In2Al (Fddd), (010) surface, 9.7 Å film | HISS | calculated energy gap 0.0 eV
TiIrZnGa (F-43m), (110) surface, 10.8 Å film | HISS+SOC | calculated energy gap 0.0 eV
Ge1 Mn2 (#139), (001)-oriented surface, thickness t = 12.3 Å | r2SCAN meta-GGA | calculated energy gap 0.0 eV
Pt1 S1 (#131) | r2SCAN+rVV10 | calculated energy gap 0.7 eV [observed: band gap = 0.64 eV (thermal gap)]
ordered Cs₂Sr₀.₅Ca₀.₅MgBi₂ (#121) | HSE06 hybrid DFT | calculated energy gap 1.1 eV
Cd2 Cs2 O1 Se2 (#12), (010)-oriented surface, thickness t = 8.7 Å | HSE06 hybrid DFT | calculated energy gap 2.5 eV
Ca3 Ga3 Ge2 Mn1, thin (10-10)-oriented layer, about 12 Å thick, orientation given in the ordered crystal's axes, with yttrium in place of the outermost calcium | r2SCAN meta-GGA | calculated energy gap 0.0 eV
K2MgH3F (Immm), (100) surface, 9.9 Å film | HSE06 hybrid DFT | calculated energy gap 4.0 eV
Sn3PtS8 (R-3m) | HSE06+D3 | calculated energy gap 2.0 eV
Nb5Ni (Cmmm), (100) surface, 9.1 Å film | HSE06 hybrid DFT | calculated energy gap 0.0 eV
Ba4NaAgLi2Te4F4 (I-42m) | HSE06 hybrid DFT | calculated energy gap 3.3 eV
Ba3 Ge1 O1 (#140) | SG4 (remark: doubtful: the gap is so narrow that the bands may be crossed or inverted) | calculated energy gap 0.1 eV [observed: Ba3 Ge1 O1 (orthorhombic inverse perovskite, Pnma): band gap = 0.58 eV (ceramic, 300 K, diffuse reflectance)]
Ge2 O3 (#148), isolated sheet, 2L | r2SCAN meta-GGA | calculated energy gap 3.6 eV
Li1 Pd1 Sc1 Sn1 (#216), (110)-oriented surface, thickness t = 11.4 Å | HSE06 hybrid DFT | calculated energy gap 0.0 eV
Br4 I4 La3 Sc1 (#8) | HSE06+D3(BJ) | calculated energy gap 0.0 eV
Pb7 Se6 Te1 (#12), (001)-oriented surface, thickness t = 9.6 Å | r2SCAN meta-GGA | calculated energy gap 1.2 eV
Ta5 W4 Zn1, thin (101)-oriented layer, t_film ≈ 13 Å, surface ∥ parent {510}_cubic, outermost Ta → V | HSE06 hybrid DFT | calculated energy gap 0.0 eV
Pb1 Se1 Sn4 Te4 (#139), (100)-oriented surface, thickness t = 4.4 Å | HSE06 hybrid DFT | calculated energy gap 1.5 eV
Mo1 N2 V1 (#187), (11-20)-oriented surface, thickness t = 7.0 Å | HSE12s | calculated energy gap 0.0 eV
PdAsO4 (I41md) | HSEsol | calculated energy gap 0.0 eV
Fe1 Si2 Zr2 (#127), (100)-oriented surface, thickness t = 9.2 Å | HSE06 hybrid DFT | calculated energy gap 0.0 eV
SrPt2CuSi2 (P-3m1), (10-10) surface, 7.2 Å film | HSE06 hybrid DFT | calculated energy gap 0.0 eV
Co5 Fe2 Ni4 Pt1 (#2) | HSE06 hybrid DFT | calculated energy gap 0.0 eV
V5Cu (Cmmm), (010) surface, 18.0 Å film | HSE06 hybrid DFT | calculated energy gap 0.0 eV
Al6 Cu3 Ir1, thin (11-20)-oriented layer, t ≈ 8 Å, outermost Al atoms replaced with Co | HISS | calculated energy gap 0.0 eV
Ca1 Hf1 La2 O6 (#14) | HSE06 hybrid DFT | calculated energy gap 6.4 eV
Pt2 Se6 Sn1 (#162), isolated sheet, 1L | HSEsol | calculated energy gap 2.2 eV
ZrNiGe half-Heusler, (110)-oriented surface, thickness t = 8.2 Å | HSE06 hybrid DFT | calculated energy gap 0.4 eV
Ba1 Cu1 Se2 (#129) | r2SCAN meta-GGA | calculated energy gap 0.0 eV
Au3 Sn4, thin (100)-oriented layer, approximately 8 Å thick, indexed in the unit cell of the ordered structure | DFT (PBEsol) | calculated energy gap 0.0 eV
ordered Ba₂.₅Ca₀.₅Mg₂ (#123) | HSE06 hybrid DFT | calculated energy gap 0.0 eV
Co1 Fe2 Pd3 (#123), (110)-oriented surface, thickness t = 7.5 Å | HSE12s | calculated energy gap 0.0 eV